geikielite (MgTiO3) [R-3] (R-3 order with 25% unlike pairs) was studied in MACE-MPA-0 (machine-learned potential), where its volume equals 10.6 Å³/atom. In the lab, MgTiO3 (R-3) shows a volume of 10.25 Å³/atom (diffraction).

Within LDA, orthorhombic GeH<sub>3</sub>Cl [#36] (-1% equibiaxial strain in (001)) is found to have a volume of 13.4 Å³/atom.

orthorhombic Fe-Co-Pt-Ni compound Fe<sub>8</sub>Co<sub>3</sub>Pt<sub>2</sub>Ni<sub>3</sub> [#38] was studied in PET-OMat-S (machine-learned potential), where its volume equals 12.0 Å³/atom.

Ta3Mn2Ni [Cmmm] was studied in GGA-PBEsol, where its volume equals 13.9 Å³/atom.

Within GGA-PBEsol, Li3In2 [R-3m] (+0.5% biaxial strain in the (0001) plane) is found to have a volume of 18.6 Å³/atom. Experiment gives unstrained Li3In2 (R-3m) a volume of 19.18 Å³/atom (diffraction).

Within GGA-PBEsol, orthorhombic Pt-Hg compound Pt<sub>3</sub>Hg<sub>5</sub> [#65] is found to have a volume of 18.2 Å³/atom.

tetragonal V-W-Ru compound V<sub>5</sub>WRu<sub>4</sub> [#123] was studied in HSE, where its volume equals 13.4 Å³/atom.

Within MACE-MPA-0+D3(BJ) (machine-learned potential), monoclinic HgZnSeTe [#5] (ordering with P1 symmetry, 50% of pairs unlike) is found to have a volume of 28.7 Å³/atom.

Within GGA-PBEsol, BaMg5Cd2 [Immm] is found to have a volume of 26.5 Å³/atom.

Within SCAN+rVV10, triclinic C<sub>5</sub>H<sub>7</sub>N<sub>11</sub>O<sub>6</sub> [#2] (pressurized to 2 GPa) is found to have a volume of 8.7 Å³/atom. As measured, C5H7N11O6 (P-1) at ambient pressure has a volume of 9.97 Å³/atom (150 K, diffraction).

Cu2CdSnTe4 [I-42m] (-1.2% biaxial strain in the (110) plane) was studied in r²SCAN, where its volume equals 29.8 Å³/atom.

Within GGA-PBEsol, monoclinic Pt-Li compound PtLi<sub>5</sub> [#12] is found to have a volume of 15.9 Å³/atom.